FeB-type hafnium monosilicide, +0.5% isotropic strain within the (001) plane; PBEsol; electronic density of states near the Fermi level (within about 0.2 eV): 0.221 states/eV per atom; E(ε) − E(0): 0.771 meV/atom; mean in-plane normal stress in the tension-positive convention: 1.645 GPa
cubic indium mononitride; PBEsol; B0: 135 GPa; vs experiment: InN (wurtzite, P63mc): bulk modulus = 139 GPa (from measured elastic constants)
monoclinic Sr2HfRuO6 (strontium hafnium ruthenium oxide) (space group C2/m); LAK; electronic density of states near the Fermi level (within about 0.2 eV): 0.282 states/eV per atom; spin polarization near the Fermi level: -100 %; highest spin magnetic moment among all atomic sites: 1.442 μB
trigonal ordered Mg0.25Zn0.75O (space group P3m1), +3% [0001] uniaxial strain; r²SCAN; calculated energy band gap: 1.63 eV; vs experiment: Mg0.25Zn0.75O (alloy, P63mc): band gap = 3.83 eV (film, optical absorption)
tetragonal Li2PdH4 (lithium palladium hydride) (space group I4/mmm); HSE06; calculated energy band gap: 2.18 eV
hexagonal titanium orthosilicate (space group P-6m2); r²SCAN; frequency of the lowest Γ-point optical mode (negative values denote imaginary frequencies): -37.90 cm^-1
orthorhombic AlB6N7 (space group Fmm2); PBE+D3(BJ); calculated energy band gap: 3.21 eV
rock-salt AgCl (space group Fm-3m), +2.4% biaxial strain in the (111) plane; GFN1-xTB (tight binding) (remark: without LO-TO splitting); ω_max(Γ): 131 cm^-1; vs experiment: unstrained AgCl (Fm-3m): highest zone-centre phonon = 105 cm⁻¹ (290 K, far-infrared reflection)
hexagonal sodium monoxide (space group P63/mmc); PBE+D4; calculated energy band gap: 1.62 eV
trigonal ordered PtS0.75Se1.25 (space group P3m1), +1.2% isotropic strain within the (0001) plane; rev-vdW-DF2; cell volume per atom: 19.7 Å3/atom
monoclinic ordered W0.5Mo0.5S1.75Se0.25 (space group Cm), -0.5% [001] uniaxial strain; MACE-MPA-0+D3(BJ) (machine-learned potential); cell volume per atom: 18.2 Å3/atom
monoclinic ordered Hf0.75Zr0.25Se2 (space group P2/m), +1.5% isotropic strain within the (100) plane; PET-MAD-S 1.6+D3(BJ) (machine-learned potential); cell volume per atom: 25.7 Å3/atom
monoclinic CoZn2O3 (cobalt zinc oxide) (space group Cm); PBEsol; cell volume per atom: 11.6 Å3/atom
SrCoCO2 (space group P4/mmm); PET-OMat-S (machine-learned potential); B0: 125 GPa
YSc2In3N6 (space group C2/m), -0.8% uniaxial strain along [010]; PBEsol; E(ε) − E(0): 0.722 meV/atom; σ (uniaxial, tension positive): -2.189 GPa
orthorhombic Sn2CSi5 (space group Cmm2); PBEsol; first-shell C bond distance (max.): 1.981 Å
rhombohedral ordered Ga0.5Al0.5N (space group R-3m); PBEsol; mass density: 5.852 g/cm3; ⟨dNN⟩: 2.058 Å; a-axis length: 2.924 Å; c lattice constant: 28.68 Å; mean distance between the gallium site and the 6 closest atoms: 2.093 Å
tetragonal ZrNbN2 (zirconium niobium nitride) (space group P4/mmm), +3.6% isotropic strain within the (001) plane; MACE-MPA-0 (machine-learned potential); frequency of the lowest Γ-point optical mode (negative values denote imaginary frequencies): -37.19 cm^-1
tetragonal Cu3Pd5 intermetallic (space group I4/mmm); MACE-MPA-0 (machine-learned potential); cell volume per atom: 14.3 Å3/atom
tetragonal B2PN (space group P-4m2), -0.8% isotropic strain within the (001) plane; PET-OMat-S (machine-learned potential); frequency of the lowest Γ-point optical mode (negative values denote imaginary frequencies): 394.5 cm^-1
Ti3Nb3Al2C4 (space group P-3m1), +1.5% biaxial strain in the (10-10) plane; PBE; c lattice constant: 19.20 Å; mass density: 5.393 g/cm3; ⟨dNN⟩: 2.274 Å; min. Nb–1NN distance: 2.164 Å; first-shell Nb bond distance (max.): 2.250 Å; relative change in the (10-10) interplanar spacing: -0.712 %
monoclinic ordered PtSi0.25Ge0.75 (space group Pm), -0.5% isotropic strain within the (010) plane; PBEsol; cell volume per atom: 15.8 Å3/atom
B3 aluminium antimonide, +2% isotropic strain within the (111) plane; PBEsol; frequency of the lowest Γ-point optical mode (negative values denote imaginary frequencies): 299.1 cm^-1
rock-salt potassium bromide (space group Fm-3m); PBEsol; cell volume per atom: 35.1 Å3/atom; vs experiment: volume = 35.69 Å³/atom (diffraction)
orthorhombic ordered Si1.5Ge0.5C (space group Imm2), -1.6% [100] uniaxial strain; LAK; electronic density of states near the Fermi level (within about 0.2 eV): 0.124 states/eV per atom
tetragonal strontium zirconium trioxide (space group I4/mcm), -2% [110] uniaxial strain; MACE-MPA-0 (machine-learned potential); cell volume per atom: 14.2 Å3/atom; vs experiment: unstrained SrZrO3 (Pnma): volume = 13.79 Å³/atom (diffraction)
monoclinic KCuH2O2 (space group C2); PBE+D3(BJ); frequency of the lowest Γ-point optical mode (negative values denote imaginary frequencies): -82.30 cm^-1
FeN (space group Fm-3m); PBE (remark: not the ground state); electronic density of states near the Fermi level (within about 0.2 eV): 1.262 states/eV per atom; mean carrier speed at the Fermi energy: 2.957 10⁵ m/s; spin polarization near the Fermi level: -50.56 %; highest spin magnetic moment among all atomic sites: 1.973 μB
HfSiO4 (space group F-43m), -1.5% biaxial strain in the (001) plane; PET-MAD-S 1.6 (machine-learned potential); E(ε) − E(0): 2.178 meV/atom; mean in-plane normal stress in the tension-positive convention: -1.023 GPa
monoclinic TaW6Mo intermetallic (space group P2/m), +2% isotropic strain within the (001) plane; r²SCAN; electronic density of states near the Fermi level (within about 0.2 eV): 0.382 states/eV per atom
trigonal ordered Hg0.25Zn0.75S0.75Se0.25 (space group P3m1), +3% [1-100] uniaxial strain; mBJ; mh* (harmonic average over directions): 0.648 m_0
tetragonal HfTa3NbC5 (hafnium tantalum niobium carbide) (space group I4mm); PBEsol; electronic density of states near the Fermi level (within about 0.2 eV): 0.307 states/eV per atom